Simulation summary

compound	space group	case	measured	functional	remark	volume [Å³ per atom]
Y2Hf2O7	C2/m	-	-	r2SCAN+D3(BJ)-ATM	-	16.1
HgNaSbSe4	I-4, #82	-	-	HSE12s	-	33.7
In3Sc2YSe6	C2/m, #12	-	-	vdW-DF-cx	-	26.0
GeTiO3	P21/m, #11	-	-	r2SCAN+rVV10	-	13.3
Sn2P2Te5	P-3m1	-	-	r2SCAN+rVV10	-	28.3
ZrLiKF6	P312, #149	-	-	MS-PBEl	-	17.1
In3NaAs2Te2	P-4m2, #115	-	-	DFT (PBEsol)	-	32.6
Rh2Ba2Si3Ge3	C2, #5	-2.25% uniaxial strain along [001]	-	r2SCAN meta-GGA	-	20.1
MoNbW8	P-1, #2	-1.5% biaxial strain in the (001) plane	-	DFT (PBEsol)	-	15.5
Zn4HgSTe4	R3m, #160	+1% uniaxial strain along [1-100]	-	DFT (PBEsol)	-	27.4
P2Se	C2/m	-	-	HSE06+D3(BJ)	-	21.7
CuTlSe2	P-4m2	-	CuTlSe2 (I-42d): volume 24.81 Å³/atom (diffraction)	PET-OMAD-S (machine-learned potential)	-	25.1
MgW4AlC2	P-6m2	-	-	SOGGA	-	13.5
SrScPd2Al	I-4m2	-	-	MACE-MPA-0 (machine-learned potential)	-	22.1
SnSi3	Cm, #8	-	-	vdW-DF3-opt2	-	23.6
Mg2BaSb2	I4/mmm, #139	-	Mg2BaSb2 (P-3m1): volume 31.92 Å³/atom (diffraction)	r2SCAN meta-GGA	-	31.0
AlGa3PAs3	Pmm2, #25	+1.5% biaxial strain in the (001) plane	-	SevenNet-0 (machine-learned potential)	-	23.2
MoCaAsO6	P312, #149	-	-	DFT (PBEsol)	doubtful	12.3
CuCoZr4	Cmmm, #65	-	-	HSE06 hybrid DFT	-	18.7
ScInY2N4	C2/m	-	-	PET-OMat-S+D3(BJ) (machine-learned potential)	-	13.2
A15 SnMo3	Pm-3n, #223	-	-	DFT-LDA	-	16.0
MoTi	Fd-3m, #227	-	-	HSE06 hybrid DFT	-	15.7
NbSn2S6	R-3	-	-	r2SCAN+D3(BJ)	-	22.5
In6PAs3Sb2	P3m1, #156	-	-	DFT (PBEsol)	-	29.8
RhScLiSb	F-43m, #216	-	-	optB88-vdW	-	16.9
NiFeNbSi2	I-4m2, #119	-	-	optPBE-vdW	-	13.2
RbKO	R-3m	-	-	PET-OMat-S (machine-learned potential)	doubtful: it relaxed to a cell whose proportions differ from the given one's by over 8%	25.5
Ru3Sc3BP2	P-62m, #189	-	-	PET-OMat-S (machine-learned potential)	-	14.2
Al5PAsSb3	R3m	-	-	SevenNet-0 (machine-learned potential)	-	26.6
ZnCd5S4Se2	Cm, #8	-	-	Stillinger-Weber (force field)	-	24.9
LaFBr2	P63/mmc, #194	-1.5% uniaxial strain along [11-20]	-	PBEsol+D3(BJ)	doubtful: it relaxed to a cell whose proportions differ from the given one's by over 8%	24.2
Pt3HfS8	P-3m1, #164	+1.5% biaxial strain in the (0001) plane	-	rVV10	-	20.3